Task: estimate the DD-r²SCANH result for chalcostibite CuSbS2 (space group Pnma) (-0.8% biaxial strain in the (001) plane).
Answer: calculated E$_g$^dir 1.622 eV
Experimentally, unstrained CuSbS2 (Pnma) has a smallest direct gap of 1.45 eV (powder, diffuse reflectance).

Q: What does optB88-vdW give for Sb$_2$Zn (space group I4$_1$22)?
A: The mean atomic volume is 28.5 Å^3/atom.

Q: What does PET-OMat-S (machine-learned potential) give for PbS$_2$Se$_3$Sn$_4$ (space group Imm2) (pressure: 1 GPa)?
A: The mean atomic volume is 26.6 Å^3/atom.

Q: What does PET-OMAD-S (machine-learned potential) give for Y2VPO8 (space group I-4m2)?
A: The C$_{44}$ is 52.04 GPa, the Poisson's ratio ν$_H$ in the Hill approximation is 0.320, the longitudinal wave speed c$_L$ in a polycrystal is 6.954 km s⁻¹, the isotropic aggregate V$_S$ is 3.580 km s⁻¹ and the elastic-constant Debye temperature T$_D$ is 513.8 K.

Q: What does PET-OMat-S (machine-learned potential) give for Cu$_2$LuTe$_4$Y (space group P2/m)?
A: The arithmetic mean of the Voigt and Reuss shear moduli is 20.04 GPa, the E$_{VRH}$ is 51.59 GPa, the Poisson's ratio ν$_H$ in the Hill approximation is 0.287, the longitudinal wave speed c$_L$ in a polycrystal is 3.169 km s⁻¹, the isotropic aggregate V$_S$ is 1.732 km s⁻¹ and the elastic-constant Debye temperature T$_D$ is 189.3 K.

Task: estimate the HSE03 result for CuTi$_2$V (space group P4$_2$/mmc).
Answer: mean atomic volume 14.4 Å^3/atom

Task: estimate the PBEsol on HSE06 bands + spin-orbit coupling result for delafossite AgAlO2 (space group R-3m) (+1% biaxial strain in the (0001) plane).
Answer: mean mobility of electrons over crystal directions at 300 K 113.0 cm²/(V s), average electron mobility in the strained plane at 300 K 69.38 cm²/(V s) and out-of-plane component of the electron mobility μ$_n$ under in-plane strain (300 K) 200.1 cm²/(V s)

Task: estimate the LDA result for Cl$_6$CsGeSb (space group P312).
Answer: lowest q = 0 optical phonon frequency ν$_{opt}$ (minus sign if imaginary) -45.66 cm⁻¹

Task: estimate the optB86b-vdW result for As$_2$Ga$_7$P$_3$Sb$_2$ (space group R3m) (remark: doubtful: it includes the strain energy of another functional's geometry).
Answer: formation energy -0.24 eV atom⁻¹

Q: What does r2SCAN give for ordered Sc$_{0.25}$Al$_{0.75}$N (space group R3m) ((0001) biaxial strain, ε = -0.75%)?
A: The calculated E$_g$^dir is 3.687 eV.

Q: What does r2SCAN give for BaCa$_2$Si$_6$ (space group R$\bar{3}$)?
A: The mean atomic volume is 23.0 Å^3/atom.

Task: estimate the r²SCAN+SOC result for AsInZr$_2$ (space group R3m).
Answer: mean atomic volume 22.5 Å^3/atom

Task: estimate the HSE06 result for GeO$_5$Y$_2$ (space group Cmc2$_1$) ((001) biaxial strain, ε = -1%).
Answer: calculated E$_g$^dir 4.052 eV

Task: estimate the HSE06 result for Br$_2$Cs$_3$I (space group P$\bar{3}$m1).
Answer: formation energy -1.89 eV atom⁻¹

Q: What does PET-OMat-S (machine-learned potential) give for NbPt$_2$ (space group I4/mmm)?
A: The B$_0$ is 226 GPa.

Task: estimate the r2SCAN result for AgAu$_2$Cu (space group Cmmm).
Answer: density of states within about 0.2 eV of the Fermi energy 0.283 states/eV per atom, ⟨v$_F$⟩ 11.50 10⁵ m/s, Drude ħω_p (rms average over x, y and z) 8.275 eV and direction-averaged resistivity scaling figure of merit (ρ$_{0λ}$) 9.234 10⁻¹⁶ Ω m²

Task: estimate the PBEsol result for Ba3Ca3Se5S (space group Cm).
Answer: average electronic part of the relative permittivity 5.704 and long-wavelength index of refraction (isotropic average) 2.388

Task: estimate the PBEsol result for In4NAs3 (space group Amm2) (-2.25% biaxial strain in the (001) plane, other dimensions held).
Answer: lowest q = 0 optical phonon frequency ν$_{opt}$ (minus sign if imaginary) 28.02 cm⁻¹

Task: estimate the OFR2 result for La$_2$NiSb (space group Amm2) (in the Sc$_2$NiSb lattice).
Answer: density of states within about 0.2 eV of the Fermi energy 0.706 states/eV per atom and ⟨v$_F$⟩ 3.676 10⁵ m/s

Q: What does r2SCAN give for Ag$_3$S$_3$SeV (space group R3m)?
A: The a-axis length is 8.649 Å, the c-axis length is 10.11 Å, the mass per unit volume is 4.179 g/cm^3 and the mean NN distance is 2.342 Å.

Q: What does HSE06 give for Br$_3$ClKPdRb (space group Pm)?
A: The calculated band gap is 2.77 eV.

Q: What does MACE-MPA-0 (machine-learned potential) give for CdPb$_2$SSe$_2$ (space group I4mm)?
A: The formation energy is -0.52 eV atom⁻¹.

Q: What does HSE06 give for CoCu$_5$ (space group Cmmm) (in the PdCu$_5$ lattice)?
A: The magnetic moment per atom is 0.32 μB/atom.

Q: What does MN12-L give for Ba$_2$Bi$_2$Ca (space group P$\bar{3}$m1) (remark: doubtful: the gap is so narrow that the bands may be inverted)?
A: The hole effective mass (harmonic mean over directions) is 0.175 m_0.

Q: What does SevenNet-l3i5 (machine-learned potential) give for KLiNaS$_4$V (space group I$\bar{4}$)?
A: The formation energy is -1.11 eV atom⁻¹.

Q: What does BLYP+SOC give for CoRh$_5$ (space group P4/mmm) (pressure: 6 GPa)?
A: The magnetic moment per atom is 0.00 μB/atom.

Q: What does PBEsol give for WRuIr2 (space group P4/mmm) (on the lattice of WRuNi2)?
A: The bulk resistivity × MFP, basal plane is 9.286 10⁻¹⁶ Ω m² and the ρλ figure of merit for c-axis transport is 8.262 10⁻¹⁶ Ω m².

Task: estimate the PBEsol result for LuAg2Al (space group Fm-3m).
Answer: mean atomic volume 18.4 Å^3/atom

Q: What does r²SCAN+D3(BJ) give for Ba$_2$BrClMgS$_2$ (space group I4mm)?
A: The mean atomic volume is 28.1 Å^3/atom.

Q: What does OFR2 give for half-Heusler HfNiPb?
A: The hole effective mass (harmonic mean over directions) is 0.444 m_0.

Q: What does MACE-MPA-0 (machine-learned potential) give for ordered Sn$_{0.6}$Ge$_{0.2}$Si$_{0.2}$ (space group R3m) (sheared by +5.4% between the [1$\bar{1}$00] and [0001] axes)?
A: The E$_{strained}$ − E$_{unstrained}$ is 3.192 meV per atom and the shear stress component is 0.631 GPa.

Task: estimate the vdW-DF-cx result for Hg$_5$MgSe$_2$Te$_4$ (space group P3m1) (remark: doubtful: it includes the strain energy of another functional's geometry).
Answer: formation energy -0.20 eV atom⁻¹